First-principles data

[r2SCAN] Zn4Al [C2/m]: calculated E_gap = 0.00 eV
[PBEsol] SnGeO4 [Pmmm] (remark: without LO-TO splitting): highest phonon wavenumber at q = 0 (without LO–TO splitting) = 831 1/cm
[vdW-DF3-opt1] BC8 elemental silicon: volume = 18.3 A^3/atom; vs experiment: volume = 18.26 Å³/atom (diffraction)
[PET-OMat-S (machine-learned potential)] SrCu₂Al [P6₃/mmc, #194]: wavenumber of the lowest-lying optical phonon at the Brillouin zone centre (negative if imaginary) = 42.18 1/cm
[WC] Ba₂PbV₆O₁₈ [C222, #21] (remark: doubtful: it includes the strain energy of another functional's geometry): enthalpy of formation = -2.42 eV per atom
[HSE12s] AlPt2Zn2Ga2 [R-3m]: N(E) within ~0.2 eV of EF = 0.251 states/eV per atom
[PBEsol+DMFT] Co₂AlSi₂ [P3̄m1, #164]: largest long-lived d-shell local moment in the paramagnetic state = 0.050 μ_B, maximum instantaneous local moment of a d shell = 1.284 μ_B, m*/m_band = 1.184
[HSE06] Cd₄ZnSe₂Te₃ [R3m, #160]: calculated min. direct gap = 1.113 eV
[PBEsol] Hf₂GaN [P6₃/mmc, #194]: volume = 15.1 A^3/atom
[SevenNet-0 (machine-learned potential)] Cu₂Al₂SO₃ [Cm, #8]: isotropic shear modulus μ (Hill approximation) = 38.92 GPa, Young's modulus (Voigt–Reuss–Hill average) = 104.9 GPa, polycrystalline Poisson's ratio ν (Hill average) = 0.347, isotropic aggregate VP = 5.926 km/s, S-wave velocity of the polycrystalline material = 2.865 km/s, Debye temperature ΘD from the average sound velocity = 425.6 K
[MACE-MPA-0 (machine-learned potential)] SrAgNiZn [R3m, #160]: isotropic shear modulus μ (Hill approximation) = 15.25 GPa, Young's modulus (Voigt–Reuss–Hill average) = 41.06 GPa, single-crystal elastic constant C11 = 100.0 GPa, single-crystal elastic constant C12 = 60.94 GPa, single-crystal elastic constant C13 = 13.01 GPa, single-crystal elastic constant C33 = 60.34 GPa
[r2SCAN] Rb₂HfBr₆ [Fm3̄m, #225] (remark: without LO-TO splitting): highest phonon wavenumber at q = 0 (without LO–TO splitting) = 207 1/cm